r2SCAN predicts that Ca₂SrTe₃ (112̄0) (P3̄m1) (13.6 Å film) has a computed direct gap Eg,dir of 1.954 eV.
HSEsol predicts that HgCuSI (100) (Pna2₁) (10.6 Å film) has a computed direct gap Eg,dir of 2.173 eV.
HSE06 predicts that SnO₂ (001) (Pnma) (5.6 Å film) has a computed direct gap Eg,dir of 3.119 eV. In experiments on bulk SnO2 (P42/mnm), the band gap is 3.62 eV (300 K).
r2SCAN predicts that ordered Mg₀.₅Cd₀.₂₅Zn₀.₂₅Se (112̄0) (P3m1) (4.2 Å film) has a computed direct gap Eg,dir of 3.204 eV.
HISS gives a (11-20) film of InCdPSe (about 8 Å thick (on the ordered crystal's own axes)) a computed direct gap Eg,dir of 2.469 eV.
vdW-DF-cx gives Pb2CdSnSe4 (R3m) a computed direct gap Eg,dir of 0.283 eV.
HSE06 gives Zr2N2O (I4/mmm) a computed direct gap Eg,dir of 3.063 eV.
HSEsol+SOC predicts that InZnAsTe (112̄0) (R3m) (6.4 Å film) has a computed direct gap Eg,dir of 1.358 eV.
PBEsol predicts that UCs₂O₄ (100) (I4/mmm) (6.5 Å film) has a computed direct gap Eg,dir of 0.559 eV.
r²SCAN+D4 predicts that MgS₂ (R3̄m) has a computed direct gap Eg,dir of 1.476 eV.
HSE06+D3 gives a sheet of Sn₃MgO₄ (C2/m) (1 layer) a computed direct gap Eg,dir of 3.130 eV.
HISS gives the (010) surface of BiGaO3 (Pmc21) (17.6 Å film) a computed direct gap Eg,dir of 3.359 eV.
HSE06 gives Ag₂MgGeS₄ (100) (I4̄) (14.1 Å film) a computed direct gap Eg,dir of 2.413 eV.
HISS+SOC predicts that the (100) surface of CsLi2Sb (Pmmn) (9.5 Å film) has a computed direct gap Eg,dir of 1.875 eV.
GW (G₀W₀@PBEsol) gives InAlS3 (C2/m) a computed direct gap Eg,dir of 2.832 eV.
HSE03 gives Bi₂AcLi₂Rb (112̄0) (P3̄m1) (7.3 Å film) a computed direct gap Eg,dir of 0.840 eV.
HSE06 predicts that the (110) surface of Pb2Sn2S3Se (P4mm) (8.8 Å film) has a computed direct gap Eg,dir of 1.093 eV.
HSE12s predicts that AlB₂PAs₂ (100) (Imm2) (8.8 Å film) has a computed direct gap Eg,dir of 1.490 eV.
HISS+SOC predicts that Cu₂BaSe₂ (112̄0) (P3̄m1) (10.4 Å film) has a computed direct gap Eg,dir of 2.178 eV. In experiments on bulk Cu2BaSe2 (Pnma), the band gap is 1.8 eV (powder, 295 K, diffuse reflectance).
HSE06 predicts that In₂S₂Se (001) (C2/c) (6.0 Å film) has a computed direct gap Eg,dir of 1.878 eV.
r2SCAN gives Zn₂Ba₂PAsO (010) (Cm) (6.1 Å film) a computed direct gap Eg,dir of 1.073 eV.
HSE06 gives SrSnTeO6 (P312) a computed direct gap Eg,dir of 4.814 eV.
HSE06 gives the (010) surface of SrTeO4 (P2/c) (18.1 Å film) a computed direct gap Eg,dir of 3.853 eV.
HSEsol gives a sheet of TlOCl (Pmmn) (3 layers) a computed direct gap Eg,dir of 2.386 eV.
r²SCAN+D3(BJ) predicts that a sheet of PtSn₂S₄Se₂ (Cm) (1 layer) has a computed direct gap Eg,dir of 1.733 eV.
HISS predicts that CeBaN₂ (112̄0) (P6₃/mmc) (9.1 Å film) has a computed direct gap Eg,dir of 1.209 eV.
HSE06 gives MgRb₂CsBr₅ (100) (Immm) (5.2 Å film) a computed direct gap Eg,dir of 4.785 eV.
HSE03 predicts that pyrite PdN₂ (110) (3.4 Å film) (remark: doubtful: the gap is so narrow that the bands may be crossed or inverted) has a computed direct gap Eg,dir of 1.227 eV.
HSE06@PBE gives GeS (112̄0) (R3m) (11.3 Å film) a computed direct gap Eg,dir of 1.264 eV. When bulk GeS (Pnma) is measured, the smallest direct gap is 1.6 eV (single crystal, room-temperature absorption).
HLE16 gives KLiO (Cmce) a computed direct gap Eg,dir of 4.337 eV.
HSE06 predicts that Hg₂CdS₃ (100) (Imm2) (10.4 Å film) has a computed direct gap Eg,dir of 1.661 eV.
HISS+SOC gives a sheet of Mo2STe3 (C2/m) (3 layers) a computed direct gap Eg,dir of 1.299 eV.